Simulation summary

Q: What does PW91 give for Nowotny–Juza lithium zinc nitride (+1.6% biaxial strain in the (110) plane)?
A: The average volume per atom is 10.2 Å^3/atom.
In the lab, unstrained LiZnN (F-43m) shows a volume of 9.67 Å³/atom (diffraction).

Task: estimate the HSEsol result for GaAlN2 in P4/mmm.
Answer: computed Eg^dir 3.573 eV

Q: What does DFT-PBE give for lanthanum monobismuthide in Fm-3m?
A: The D(E) averaged from about 0.2 eV below to about 0.2 eV above EF is 0.138 states/eV per atom, the modulus of rigidity (Hill average) is 26.27 GPa, the polycrystalline Young's modulus (Hill) is 66.60 GPa, the C11 is 116.5 GPa, the C12 is 13.41 GPa and the C44 is 16.13 GPa.

Q: What does DFT-PBE give for CoCuSi4 in R-3m (+4.5% biaxial strain in the (0001) plane)?
A: The average volume per atom is 14.7 Å^3/atom.

Task: estimate the PBE+U result for a sheet of CoI2.
Answer: largest on-site spin moment 2.574 μB

Task: estimate the DFT-r2SCAN result for ZrTi3O8 in Cm (at 5 GPa) (remark: doubtful).
Answer: me* 2.12 m0

Task: estimate the optB88-vdW result for Hf3NiSi4 in Pm (at 7.5 GPa).
Answer: average volume per atom 15.6 Å^3/atom

Q: What does DFT-PBE give for MnMoSi2 in P21 (on the lattice of MnMoGe2)?
A: The total magnetic moment per atom is 0.61 μ_B/atom.

Q: What does DFT-PBE give for CuInF4 in Cmmm?
A: The distance from Cu to its farthest first-shell neighbor is 2.395 Å.

Task: estimate the DFT-PBE result for Sr2BiTaO6 in P4/mmm (at 3 GPa).
Answer: lattice parameter a 4.242 Å, length of lattice vector c 8.485 Å, mass per unit volume 7.190 g/cc, average nearest-neighbor distance ⟨dNN⟩ 2.235 Å, shortest Bi–neighbor distance in the first coordination shell 2.121 Å and distance from Bi to its farthest first-shell neighbor 2.317 Å

Task: estimate the PET-OMat-S (machine-learned potential) result for Ge5Si3C4 in Pm.
Answer: average volume per atom 14.9 Å^3/atom

Q: What does DFT-PBEsol give for CuTaS3 in Amm2?
A: The mass per unit volume is 6.595 g/cc, the average nearest-neighbor distance ⟨dNN⟩ is 2.325 Å, the lattice parameter a is 3.796 Å, the b is 7.595 Å, the length of lattice vector c is 5.951 Å and the ⟨d⟩ from the Cu site to its 11 NNs is 3.008 Å.

Task: estimate the DFT-PBEsol result for RbKSb2O6 in P4/mmm.
Answer: average volume per atom 12.9 Å^3/atom

Q: What does DFT-PBE give for TaNbSe3 in P21/m (at 2 GPa)?
A: The average volume per atom is 20.0 Å^3/atom.

Task: estimate the DFT-PBEsol result for Na2GaAlO4 in C2/m (remark: without LO-TO splitting).
Answer: highest-frequency Γ mode without LO–TO splitting 583 cm⁻¹

Q: What does PET-OMat-S (machine-learned potential) give for orthorhombic MgGeN2 in Pna21 (+1% uniaxial strain along [010])?
A: The strain energy per atom is 0.747 meV per atom and the uniaxial stress σ (positive in tension) is 1.939 GPa.

Q: What does DFT-PBEsol give for PtH4 in I41md?
A: The softest optical mode frequency at q = 0 (negative if unstable) is 120.8 cm⁻¹.

Task: estimate the DFT-r2SCAN result for Sr2Pd2In in C2/c.
Answer: D(E) averaged from about 0.2 eV below to about 0.2 eV above EF 0.372 states/eV per atom

Task: estimate the DFT-PBEsol result for a sheet of Nb2Se2STe (-1% uniaxial strain in its plane, at right angles to a shortest lattice vector).
Answer: lateral strain ε_lat (in-plane) 0.339 %

Q: What does DFT-PBE give for TiNiCu in I4mm (+2% uniaxial strain along [110])?
A: The D(E) averaged from about 0.2 eV below to about 0.2 eV above EF is 0.459 states/eV per atom and the mean carrier speed at the Fermi energy is 3.616 10⁵ m/s.

Task: estimate the vdW-DF-cx result for wurtzite gallium monophosphide (+2% biaxial strain in the (10-10) plane) (remark: without LO-TO splitting).
Answer: highest-frequency Γ mode without LO–TO splitting 348 cm⁻¹
Experimentally, unstrained GaP (F-43m) has a highest zone-centre phonon of 366 cm⁻¹ (300 K, infrared reflectivity).

Task: estimate the DFT (LDA) result for barium iron tantalate in P4/mmm.
Answer: B0 148 GPa

Task: estimate the DFT-PBE result for VNbC2 in P-6m2.
Answer: formation energy -0.38 eV atom⁻¹

Task: estimate the PET-MAD-S 1.6 (machine-learned potential) result for HfWC2 in R-3m (+1.2% biaxial strain in the (11-20) plane).
Answer: strain energy per atom 5.053 meV per atom and direction-averaged in-plane stress σip (positive for tension) 5.825 GPa

Task: estimate the PET-OMat-S (machine-learned potential) result for CoAgCu3 in I4mm.
Answer: softest optical mode frequency at q = 0 (negative if unstable) 81.83 cm⁻¹

Task: estimate the DFT-PBEsol result for InGaAlSb3 in P3m1 (-2% uniaxial strain along [1-100]).
Answer: strain energy per atom 2.389 meV per atom and uniaxial stress σ (positive in tension) -1.288 GPa

Q: What does DFT-PBEsol give for GeSi3C3Sn in P3m1 (-0.75% biaxial strain in the (10-10) plane)?
A: The length of lattice vector c is 11.42 Å, the mass per unit volume is 4.682 g/cc, the average nearest-neighbor distance ⟨dNN⟩ is 1.980 Å, the shortest Ge–neighbor distance in the first coordination shell is 2.274 Å, the distance from Ge to its farthest first-shell neighbor is 2.365 Å and the out-of-plane strain ε⊥ for the (10-10) orientation is 0.499 %.

Task: estimate the HSE06@PBE result for GeSn5N8 in I-4.
Answer: computed Eg^dir 0.809 eV

Q: What does MACE-MPA-0 (machine-learned potential) give for Mo2Cu in P-3m1?
A: The average volume per atom is 14.9 Å^3/atom.

Q: What does PET-OMat-S (machine-learned potential) give for GaAlP2 in R3m (+1.2% shear strain between [0001] and [1-100]) (remark: without LO-TO splitting)?
A: The highest-frequency Γ mode without LO–TO splitting is 441 cm⁻¹.

Task: estimate the SCAN result for Pd2GeSi in Pmc21.
Answer: D(E) averaged from about 0.2 eV below to about 0.2 eV above EF 0.228 states/eV per atom

Task: estimate the PET-OMAD-S (machine-learned potential) result for Pb2SeTe in R-3m (remark: without LO-TO splitting).
Answer: highest-frequency Γ mode without LO–TO splitting 117 cm⁻¹